Calculated properties

Formula & Symmetry & System & Theory & Volume [Å³/atom] & measured \\
\hline
Ni$_{2}$MnSi & #225 & - & r2SCAN & 11.4 & - \\
Sn$_{2}$GeSi$_{3}$N$_{8}$ & #6 & biaxially strained by -2% in the (010) plane & PBE & 12.4 & - \\
GaB$_{2}$N$_{2}$As & #156 & - & PBEsol & 10.3 & - \\
SrSnNbTiO6 & F-43m & - & MACE-MPA-0 (machine-learned potential) & 13.1 & - \\
Hf3Nb3C4 & P3m1 & - & PBEsol & 14.0 & - \\
Mg$_{5}$SSe$_{4}$ & #119 & - & WC & 26.1 & - \\
TiTaAl6 & P4/mmm & - & PET-MAD-S 1.6 (machine-learned potential) & 15.6 & - \\
PtPd$_{2}$NiGe$_{4}$ & #6 & uniaxially strained by -0.5% along [100] & PBE & 16.0 & - \\
Al$_{2}$PAs & #160 & biaxially strained by +4.5% in the (0001) plane & PET-MAD-S 1.6 (machine-learned potential) & 23.2 & - \\
LaCo$_{3}$B$_{4}$O$_{12}$ & #155 & biaxially strained by +3% in the (0001) plane & SevenNet-l3i5 (machine-learned potential) & 10.6 & - \\
RbLi7Co2O6 & C2/m & - & PBE+U & 11.7 & - \\
HfTa$_{2}$CN$_{2}$ & #156 & - & r2SCAN & 11.2 & - \\
Au2InSb & P21/m & - & PET-OMat-S (machine-learned potential) & 23.1 & - \\
Hg$_{2}$Zn$_{4}$Se$_{3}$Te$_{3}$ & #156 & - & RPBE+D4+SOC & 27.2 & - \\
Ca4ZrO6 & R-3c & - & SevenNet-l3i5 (machine-learned potential) & 14.2 & - \\
Fe$_{2}$CoMn & #166 & - & MEAM (force field) & 11.8 & - \\
BaSrTi$_{2}$O$_{6}$ (BST 50/50) & #99 & biaxially strained by +3% in the (001) plane & CHGNet 0.3.0 (machine-learned potential) & 13.2 & - \\
Pb$_{3}$Sn$_{2}$ZnS$_{6}$ & #99 & - & PET-MAD-S 1.6 (machine-learned potential) & 25.1 & - \\
V (vanadium metal) & #229 & - & MACE-MPA-0 (machine-learned potential) & 13.2 & volume 13.78 Å³/atom (diffraction) \\
HfWN$_{2}$ & #187 & uniaxially strained by -2.4% along [0001] & PET-MAD-S 1.6 (machine-learned potential) & 10.5 & - \\
Fe$_{3}$Ni$_{3}$Se$_{8}$ & #12 & biaxially strained by -1.5% in the (001) plane & LDA & 14.9 & - \\
TaIrCo$_{2}$ & #123 & - & PBEsol & 12.7 & - \\
CuBS2 & I-42d & +0.5% biaxial strain in the (001) plane & PBEsol & 13.8 & - \\
antifluorite Rb2S & Fm-3m & - & LDA & 35.6 & volume 37.31 Å³/atom (diffraction) \\